DFT results

PET-OMAD-S (machine-learned potential) run on ordered Hf0.5Zr0.5VW (space group #51) finished: formation energy per atom = -0.09 eV/atom
PBE run on ordered Mg0.5Cd0.5SnO3 (space group #31) (remark: doubtful: it includes the strain energy of another functional's geometry) finished: formation energy per atom = -1.54 eV/atom
PBEsol run on ordered Sn0.25Si0.75O2 (space group #5) finished: formation energy per atom = -2.49 eV/atom
LDA run on YIn3N4 (space group #65) (remark: doubtful: it includes the strain energy of another functional's geometry) finished: formation energy per atom = -0.54 eV/atom
PBE run on HfMo2N3 (space group P63/mmc) finished: formation energy per atom = -0.69 eV/atom
r2SCAN+rVV10 run on AlBP2 (space group #38) (remark: doubtful: it includes the strain energy of another functional's geometry) finished: formation energy per atom = 0.12 eV/atom
PBE run on tetragonal perovskite PbTiO3 (remark: doubtful: it relaxed to a cell whose proportions differ from the given one's by over 8%) finished: formation energy per atom = -2.34 eV/atom; vs experiment: formation enthalpy = -1145.2 kJ/mol (tetragonal, 298 K)
LDA run on ordered Ga0.125Sc0.75In0.125N (space group #12) finished: formation energy per atom = -1.81 eV/atom
PBE+U run on Ca2MnOsO6 (space group #87) finished: formation energy per atom = -2.39 eV/atom
r2SCAN+D3(BJ) run on AlNbSe2Te2 (space group P-6m2) finished: formation energy per atom = -0.47 eV/atom
LDA run on rock-salt InP (space group Fm-3m) finished: formation energy per atom = -0.04 eV/atom; vs experiment: InP (F-43m): formation enthalpy = -88.7 kJ/mol (298 K)
PET-OMat-S (machine-learned potential) run on Ta4Co6RuCu (space group #8) finished: formation energy per atom = -0.16 eV/atom
PBE run on RbHgH3 (space group #221) (remark: doubtful: it includes the strain energy of another functional's geometry) finished: formation energy per atom = 0.11 eV/atom
MACE-MPA-0 (machine-learned potential) run on SrCaCu2Se4 (space group P4/mmm) finished: formation energy per atom = -0.95 eV/atom
PBEsol run on KYAg10 (space group P6/mmm) finished: formation energy per atom = -0.02 eV/atom
PBE run on LiAgIn2Te4 (space group #82) finished: formation energy per atom = -0.47 eV/atom
PBEsol run on InGaO3 (space group P63/mmc) finished: formation energy per atom = -1.78 eV/atom
SevenNet-0 (machine-learned potential) run on Mg3Zn5O8 (space group Pm) finished: formation energy per atom = -1.92 eV/atom
PBE+D3(BJ) run on SbGaNAs (space group R3m) finished: formation energy per atom = 0.18 eV/atom
PBE run on CrTaC2 (space group #123) finished: formation energy per atom = -0.22 eV/atom
MS2 run on Mn2CO (space group #187) (remark: doubtful: it includes the strain energy of another functional's geometry) finished: formation energy per atom = -0.65 eV/atom
r2SCAN run on HfVN2F2 (space group #6) (remark: doubtful: it includes the strain energy of another functional's geometry) finished: formation energy per atom = -2.24 eV/atom
PBE+D3(BJ) run on ZrSe2 (space group #194) finished: formation energy per atom = -1.19 eV/atom
PBEsol run on GaNbTe4 (space group P2/m) (remark: doubtful: it includes the strain energy of another functional's geometry) finished: formation energy per atom = -0.20 eV/atom
PBE+D3(BJ) run on Hf3VS8 (space group P2/m) finished: formation energy per atom = -1.47 eV/atom
PBE run on W3H8 (space group #65) finished: formation energy per atom = 0.55 eV/atom
PBE run on ordered SrZr0.5Ti0.5O3 (space group #38) (remark: doubtful: it includes the strain energy of another functional's geometry) finished: formation energy per atom = -3.19 eV/atom
PET-OMat-S (machine-learned potential) run on Li2Ca (space group #227) finished: formation energy per atom = -0.01 eV/atom; vs experiment: Li2Ca (P63/mmc): formation enthalpy = -0.03006 eV/atom (solution calorimetry in liquid Sn)
r2SCAN run on GaLuO3 (space group #155) (remark: doubtful: it includes the strain energy of another functional's geometry) finished: formation energy per atom = -2.84 eV/atom
PET-MAD-S 1.6 (machine-learned potential) run on PtSb (space group P63/mmc), started as wurtzite finished: formation energy per atom = -0.21 eV/atom
MACE-MPA-0 (machine-learned potential) run on K2GeO3 (space group C2/c) finished: formation energy per atom = -1.73 eV/atom
PBE+D2 run on YInAlN3 (space group C2/m) (remark: doubtful: it includes the strain energy of another functional's geometry) finished: formation energy per atom = -0.84 eV/atom